Computed values

When the (021) surface of LiBa2LuSi2 (Pmc21) is calculated with r2SCAN+rVV10 (remark: may be polar), the surface formation energy is 0.84 J/m2.
When the (1 0 1) surface of BaNiO5Y2 (P4/mbm) (spin-restricted) is calculated with r2SCAN meta-GGA, the surface formation energy is 1.36 J/m2.
When interstitial H in Li3AgTe2 (I-42d) is calculated with the study of a defect (r2SCAN, against HSE06's band edges), the formation energy of H_i⁺ at the VBM is 1.14 eV and the defect formation energy at mid-gap under the most favorable growth conditions is 2.02 eV.
When AcAl4BaH (P3m1) is calculated with r2SCAN meta-GGA, the atomic volume is 25.4 Å³ per atom.
When FeMn2O6Ta (R3) is calculated with r2SCAN+U, the largest atomic magnetic moment is 4.18 μB, the μ_0M_s is 0.00 T and the lowest energy among non-FM spin configurations, referenced to FM is -64 meV per magnetic atom.
We ran r2SCAN+rVV10 on the (0 0 1) surface of La2Sb3Sn (P-4m2) and found that its electron work function is 4.00 eV.
We ran r2SCAN meta-GGA on CsH2La2S2 (R-3m) and found that its net magnetic moment μ is 0.00 μB per atom.
We ran r2SCAN meta-GGA on LaIrP (I41md) and found that its atomic volume is 20.6 Å³ per atom.
When GaN: GaN with 1 F, 1 Mg and 2 H added, and 1 Ga and 1 N removed, in charge state +1, structure 6881f3 is calculated with our DFT code (PBEsol), the energy relative to the starting structure is 0.12 eV.
We ran PET-MAD corrected by r2SCAN, by classical dynamics on BaH3Na (Pnma) (element: H, temperature: 600, vacancies: 2) (remark: the mean slope of a curved Arrhenius plot) and found that its Ea for H diffusion (2% H-site vacancies, DFT-corrected MLIP-MD) is 0.19 eV.
When the Pt3Sn overlayer on Ir/Pt(111) (−1% strain, 150 °C) is calculated with our DFT code (PBE), the lowest swap energy with the first subsurface layer is 0.54 eV, the adsorption energy of CO is -1.23 eV and the vibrational frequency of the C–O stretch of CO on the atop site is 2065 cm-1.
We ran r2SCAN meta-GGA on Os2Si2Th (I4/mmm) and found that its net magnetic moment μ is 0.00 μB per atom.
We ran VASP (PBEsol with hybrid band edges) on ZnTe–CdTe alloy (35% CdTe) doped with As to 10^20.2 cm⁻³ and grown at 550 °C at anion share 0.25 and found that its base-10 logarithm of the hole concentration per cm³ is 19.34, its acceptor level measured from the valence-band edge is 0.0577 eV, its base-10 logarithm of the compensating charge per cubic centimeter is 19.88 and its dopant chemical potential relative to saturation is 0.555 eV.
We ran r2SCAN+rVV10 on matlockite-type BaFI (P4/nmm) and found that its ΔEf is -3.24 eV atom⁻¹.
When I2In2O5Ra3 (I4/mmm) is calculated with r2SCAN+rVV10, the net magnetic moment μ is 0.00 μB per atom.
We ran r2SCAN meta-GGA on BaCu4Se3 (Cmcm) (element: Cu) and found that its Cu EFG Vzz is -4.34 10²¹ V/m², its copper quadrupole asymmetry parameter is 0.95, its quadrupolar coupling constant CQ of copper-63 is 23.10 MHz and its ⁶³Cu NQR frequency is 13.17 MHz.
We ran r2SCAN meta-GGA on GeO3Zn ilmenite and found that its net magnetic moment μ is 0.00 μB per atom.
When NiSbS (P213) is calculated with r2SCAN+rVV10, the ΔEf is -0.38 eV atom⁻¹.
When ZrO2: monoclinic ZrO2 with 1 C and 2 Y added, and 2 Zr removed, structure ff2bc1 is calculated with our DFT code (PBEsol), the energy relative to the starting structure is 0.03 eV.
We ran RPBE on Os(0001) at 50 °C and 1000 Pa and found that its lowest swap energy with the first subsurface layer is 0.00 eV, its O + H reaction barrier is 1.67 eV and its activation energy for OH + H is 0.80 eV.
When Ge2Ni (Fm-3m) is calculated with r2SCAN+rVV10, the atomic volume is 15.1 Å³ per atom.
We ran r2SCAN+rVV10 on the (0 0 1) surface of Au3Na2Zr4 (I4/mmm) and found that its electron work function is 3.08 eV.
When HfSe2Tl (P3m1) is calculated with r2SCAN+rVV10, the computed band-gap energy is 0.00 eV.
We ran r2SCAN meta-GGA on layered LiCoO2 (R-3m) and found that its bulk elastic modulus is 164 GPa. As measured, it has a bulk modulus of 149 GPa (powder, high-pressure X-ray diffraction).